Calculated properties

Crystal, Symmetry, Theory, Average volume per atom [Å³/atom], lab value
Zr2Pt2SiGe, Pmn21, DFT (r2SCAN), 16.8, -
Ag₄ScY, P4/mmm, r2SCAN+rVV10, 19.6, -
Sc8Sn2Se3S3, C2/m, DFT (PBEsol), 19.9, -
WTiB₂, Pmc2₁, DFT (r2SCAN), 10.3, -
PbSn₃, I-42d, PBEsol+SOC, 28.2, -
Cu₄La₂AsP₃, Amm2, MACE-MPA-0 (machine-learned potential), 17.5, -
Al₄PSb₃, Cm, DFT (r2SCAN), 27.1, -
AuCaSb, P6₃mc, DFT (PBEsol), 23.7, AuCaSb (P63/mmc): volume 23.85 Å³/atom (diffraction)
InGa2Se3, C2/m, r2SCAN+D3(BJ), 26.3, -
MgCd3Ge2, Pn-3m, PET-OMat-S (machine-learned potential), 23.6, -
PdLaMgSi₂, I-4m2, PET-MAD-S 1.6 (machine-learned potential), 19.5, -
SrKBr₃, Cmcm, DFT (r2SCAN), 35.5, -
Al₃In₃ScN₇, Cm, MACE-MPA-0 (machine-learned potential), 13.2, -
Y2S2Te, Immm, DFT (r2SCAN), 30.3, -
Ga₄Ti₂Sc, I4/mmm, PET-OMat-S (machine-learned potential), 17.1, -
CdGeAs2, Fdd2, DFT (r2SCAN), 25.3, -
Bi4SO3Te2, C222, SevenNet-l3i5 (machine-learned potential), 22.1, -
Al₃AgCuSc, P6₃/mmc, DFT (PBEsol), 16.6, -
AgYCaSrSe₄, P2/m, vdW-DF, 28.0, -
AlAu₃Pd₃Ni, C2/c, DFT (r2SCAN), 15.2, -
La2AsBr2, P-3m1, r2SCAN+D3(BJ), 32.3, -
V6MoSi, Pm-3, DFT (r2SCAN), 13.4, -
Al₄FeMn, P4/mmm, DFT (PBEsol), 12.7, -
Sc3As2S, P-3m1, r2SCAN+D3(BJ), 19.2, -
Zn₃HgS₄, P3m1, Stillinger-Weber (force field), 21.1, -
WRbCl₆, R-3m, DFT (r2SCAN), 28.1, -
Al2Si2P3Br3, P31m, HSE06+D3, 27.7, -
Cd₅SeTe₄, I-4m2, DFT (PBEsol), 33.0, -
CuMgAs, P3m1, DFT (PBEsol), 17.4, CuMgAs (P4/nmm): volume 16.31 Å³/atom (diffraction)
ScAu4, I4/m, r2SCAN+SOC, 17.6, -
CuAu₄, I4/mmm, DFT (r2SCAN), 16.3, -
WSiGe, Cmmm, DFT (r2SCAN), 14.2, -